First-principles data

SevenNet-0 (machine-learned potential) run on LuGa2AlO6 (R3) finished: shear modulus (Hill average) = 76.26 GPa, Young's modulus (Hill average) = 200.6 GPa, elastic constant C11 = 323.9 GPa, elastic constant C12 = 160.0 GPa, elastic constant C13 = 106.8 GPa, elastic constant C33 = 259.5 GPa
PET-OMat-S+D3(BJ) (machine-learned potential) run on tetragonal ClLaO finished: shear modulus (Hill average) = 35.21 GPa, Young's modulus (Hill average) = 91.54 GPa, elastic constant C11 = 129.5 GPa, elastic constant C12 = 52.21 GPa, elastic constant C13 = 55.83 GPa, elastic constant C33 = 102.9 GPa
PET-OMat-S (machine-learned potential) run on hcp Ru finished: shear modulus (Hill average) = 176.9 GPa, Young's modulus (Hill average) = 442.3 GPa, elastic constant C11 = 537.4 GPa, elastic constant C12 = 171.6 GPa, elastic constant C13 = 157.9 GPa, elastic constant C33 = 604.4 GPa [experiment: shear modulus = 172 GPa, Young's modulus = 414 GPa (static), C11 = 564 GPa (single crystal, 295 K, picosecond acoustics), C12 = 187.8 GPa (hcp), C13 = 168 GPa (hcp, 300 K), C33 = 624 GPa (hexagonal, single crystal, 298 K)]
PBE+D3(BJ) run on AsCl5 (P21/c) finished: shear modulus (Hill average) = 2.63 GPa, Young's modulus (Hill average) = 6.87 GPa, Poisson's ratio (Hill average) = 0.308
SevenNet-l3i5+D3(BJ) (machine-learned potential) run on InN2Sc (Fd-3m) finished: shear modulus (Hill average) = 87.66 GPa, Young's modulus (Hill average) = 226.4 GPa, highest zone-centre vibration of the computed cell = 580.7 cm⁻¹, energy relative to the R-3m order = 1.794 meV/atom, Poisson's ratio (Hill average) = 0.291, longitudinal speed of sound in a polycrystal = 6.780 km/s
DFT-PBE run on Ge2SeTe (R-3m) finished: shear modulus (Hill average) = 42.79 GPa, Young's modulus (Hill average) = 101.4 GPa, elastic constant C11 = 107.7 GPa, elastic constant C12 = 20.13 GPa, elastic constant C13 = 34.02 GPa
EAM (force field) run on FeCo2Ni4Au (Pmm2) finished: shear modulus (Hill average) = 56.15 GPa, Young's modulus (Hill average) = 150.6 GPa, Poisson's ratio (Hill average) = 0.341, longitudinal speed of sound in a polycrystal = 4.667 km/s, transverse speed of sound in a polycrystal = 2.293 km/s, elastic Debye temperature = 337.0 K
rigid-ion Morse (force field) run on BaSc2Si2O8 (P-3c1) (remark: doubtful: it relaxed to a cell whose proportions differ from the given one's by over 8%) finished: shear modulus (Hill average) = 23.74 GPa, Young's modulus (Hill average) = 63.08 GPa, elastic constant C11 = 109.0 GPa, elastic constant C12 = 56.81 GPa, elastic constant C13 = 38.71 GPa, elastic constant C33 = 78.58 GPa
EAM (force field) run on CoCu2Pt (Pmmm) finished: shear modulus (Hill average) = 52.09 GPa, Young's modulus (Hill average) = 141.8 GPa, Poisson's ratio (Hill average) = 0.361, longitudinal speed of sound in a polycrystal = 4.248 km/s, transverse speed of sound in a polycrystal = 1.979 km/s, elastic Debye temperature = 290.6 K
DFT-PBE run on NaLiBi2O6 (R3) finished: shear modulus (Hill average) = 56.09 GPa, Young's modulus (Hill average) = 138.2 GPa, elastic constant C11 = 154.1 GPa, elastic constant C12 = 45.77 GPa, elastic constant C13 = 55.75 GPa
rigid-ion Morse (force field) run on GeO6Ti2 (C2) (remark: doubtful) finished: shear modulus (Hill average) = 18.61 GPa, Young's modulus (Hill average) = 52.49 GPa, Poisson's ratio (Hill average) = 0.410, longitudinal speed of sound in a polycrystal = 6.797 km/s, transverse speed of sound in a polycrystal = 2.655 km/s, elastic Debye temperature = 339.0 K
rev-vdW-DF2 run on diamond (C) finished: shear modulus (Hill average) = 517.2 GPa, Young's modulus (Hill average) = 1113 GPa, energy relative to the R-3m (form 1) structure = 35.73 meV/atom, Poisson's ratio (Hill average) = 0.076, Vickers hardness (empirical estimate) = 78.10 GPa [experiment: shear modulus = 534 GPa (diamond, natural diamond), Young's modulus = 1200 GPa (diamond, approximate value), Poisson's ratio = 0.07 (diamond, indenter), Vickers hardness = 10000 kgf/mm² (diamond, natural)]
DFT-PBEsol run on BiKMg (P4/nmm) finished: shear modulus (Hill average) = 13.59 GPa, Young's modulus (Hill average) = 33.79 GPa, elastic constant C11 = 50.97 GPa, elastic constant C12 = 6.86 GPa, elastic constant C13 = 12.49 GPa
DFT-PBEsol run on SiC (C2/m) finished: shear modulus (Hill average) = 153.2 GPa, Young's modulus (Hill average) = 365.8 GPa, Poisson's ratio (Hill average) = 0.194, longitudinal speed of sound in a polycrystal = 11.41 km/s, transverse speed of sound in a polycrystal = 7.030 km/s, elastic Debye temperature = 1047 K [experiment: SiC (3C, F-43m): Debye temperature = 1200 K (quoted as acoustic-phonon Debye temperature, approximate); SiC (6H, 15R and 3C mixture): Poisson's ratio = 0.165 (ceramic, hot-pressed, mixed polytypes); SiC (phase not stated): transverse speed of sound = 7485 m/s (ceramic); SiC (α, P63mc): shear modulus = 177 GPa (ceramic, sintered), Young's modulus = 400 GPa (ceramic, sintered), longitudinal speed of sound = 12.06 km/s (ceramic, 1% voids, 3.177 g/cm3)]
PET-OMat-S (machine-learned potential) run on CsCl-type HgMn (remark: not the ground state) finished: shear modulus (Hill average) = 19.80 GPa, Young's modulus (Hill average) = 54.90 GPa, elastic constant C11 = 87.65 GPa, elastic constant C12 = 77.16 GPa, elastic constant C44 = 43.96 GPa, Poisson's ratio (Hill average) = 0.387
vdW-DF-C09 run on half-Heusler LiNZn finished: shear modulus (Hill average) = 116.8 GPa, Young's modulus (Hill average) = 282.4 GPa, elastic constant C11 = 355.0 GPa, elastic constant C12 = 65.18 GPa, elastic constant C44 = 101.1 GPa
PET-OMat-S (machine-learned potential) run on Co3Fe2Ni3 (P-4m2) finished: shear modulus (Hill average) = 87.11 GPa, Young's modulus (Hill average) = 224.2 GPa, elastic constant C11 = 235.8 GPa, elastic constant C12 = 135.6 GPa, elastic constant C13 = 149.4 GPa, elastic constant C33 = 237.7 GPa
MACE-MPA-0 (machine-learned potential) run on MnNTi (I-4m2) finished: shear modulus (Hill average) = 81.22 GPa, Young's modulus (Hill average) = 189.4 GPa, elastic constant C11 = 279.5 GPa, elastic constant C12 = 82.79 GPa, elastic constant C13 = 43.64 GPa, elastic constant C33 = 90.80 GPa
PET-OMat-S (machine-learned potential) run on C5Ta4V (R-3m) finished: shear modulus (Hill average) = 183.1 GPa, Young's modulus (Hill average) = 458.4 GPa, elastic constant C11 = 537.9 GPa, elastic constant C12 = 180.4 GPa, elastic constant C13 = 205.4 GPa, elastic constant C33 = 510.4 GPa
SevenNet-0 (machine-learned potential) run on InO6Sc3 (Cm) finished: shear modulus (Hill average) = 48.25 GPa, Young's modulus (Hill average) = 129.6 GPa, Poisson's ratio (Hill average) = 0.343, longitudinal speed of sound in a polycrystal = 6.680 km/s, transverse speed of sound in a polycrystal = 3.264 km/s, elastic Debye temperature = 468.2 K
MACE-MPA-0 (machine-learned potential) run on AlInPSb (P3m1) finished: shear modulus (Hill average) = 25.38 GPa, Young's modulus (Hill average) = 66.52 GPa, elastic constant C11 = 91.30 GPa, elastic constant C12 = 45.24 GPa, elastic constant C13 = 34.01 GPa, elastic constant C33 = 118.3 GPa
SevenNet-0 (machine-learned potential) run on In6P5As (R3) finished: shear modulus (Hill average) = 27.01 GPa, Young's modulus (Hill average) = 69.63 GPa, elastic constant C11 = 95.23 GPa, elastic constant C12 = 39.91 GPa, elastic constant C13 = 34.75 GPa, elastic constant C33 = 86.41 GPa
r2SCAN+D3(BJ)-ATM run on C2K2Pd (P-3m1) finished: shear modulus (Hill average) = 16.58 GPa, Young's modulus (Hill average) = 43.59 GPa, elastic constant C11 = 41.43 GPa, elastic constant C12 = 20.29 GPa, elastic constant C13 = 11.84 GPa
MACE-MPA-0 (machine-learned potential) run on Ag2Li (Fd-3m) finished: shear modulus (Hill average) = 21.40 GPa, Young's modulus (Hill average) = 55.67 GPa, elastic constant C11 = 64.07 GPa, elastic constant C12 = 37.66 GPa, elastic constant C44 = 29.59 GPa
MACE-MPA-0 (machine-learned potential) run on B2Cr (P63/mmc) finished: shear modulus (Hill average) = 215.1 GPa, Young's modulus (Hill average) = 527.9 GPa, elastic constant C11 = 597.1 GPa, elastic constant C12 = 171.6 GPa, elastic constant C13 = 171.8 GPa, elastic constant C33 = 682.1 GPa [experiment: B2Cr (P6/mmm): shear modulus = 175 GPa (single crystal, 300 K, rectangular parallelepiped resonance), Young's modulus = 540 GPa]
DFT-PBEsol run on Hf2O6PbSr (P4/mmm) finished: shear modulus (Hill average) = 98.52 GPa, Young's modulus (Hill average) = 249.6 GPa, elastic constant C11 = 364.1 GPa, elastic constant C12 = 85.59 GPa, elastic constant C13 = 85.17 GPa
DFT (LDA) run on BrMg2Sb (R3m) (remark: doubtful) finished: shear modulus (Hill average) = 6.46 GPa, Young's modulus (Hill average) = 17.80 GPa, elastic constant C11 = 53.14 GPa, elastic constant C12 = 36.66 GPa, elastic constant C13 = 15.06 GPa, elastic constant C33 = 20.62 GPa
MACE-MPA-0 (machine-learned potential) run on CCd3S (Pmmm) (remark: doubtful: it relaxed to a cell whose proportions differ from the given one's by over 8%) finished: shear modulus (Hill average) = 10.80 GPa, Young's modulus (Hill average) = 30.45 GPa
PET-OMat-S (machine-learned potential) run on Cd4Hg2SSe5 (P3m1) finished: shear modulus (Hill average) = 15.16 GPa, Young's modulus (Hill average) = 40.85 GPa, elastic constant C11 = 66.03 GPa, elastic constant C12 = 37.69 GPa, elastic constant C13 = 29.92 GPa, elastic constant C33 = 74.86 GPa
EAM (force field) run on TaW6 (Fmmm) finished: shear modulus (Hill average) = 140.4 GPa, Young's modulus (Hill average) = 362.6 GPa
MACE-MPA-0 (machine-learned potential) run on AlCNi3 (Pm-3m) finished: shear modulus (Hill average) = 67.19 GPa, Young's modulus (Hill average) = 179.8 GPa, elastic constant C11 = 333.6 GPa, elastic constant C12 = 110.9 GPa, elastic constant C44 = 47.33 GPa, Poisson's ratio (Hill average) = 0.338
PET-OMat-S (machine-learned potential) run on CrTi6C4Al (P-6m2) finished: shear modulus (Hill average) = 104.7 GPa, Young's modulus (Hill average) = 263.2 GPa, elastic constant C11 = 337.2 GPa, elastic constant C12 = 106.8 GPa, elastic constant C13 = 102.0 GPa, elastic constant C33 = 332.6 GPa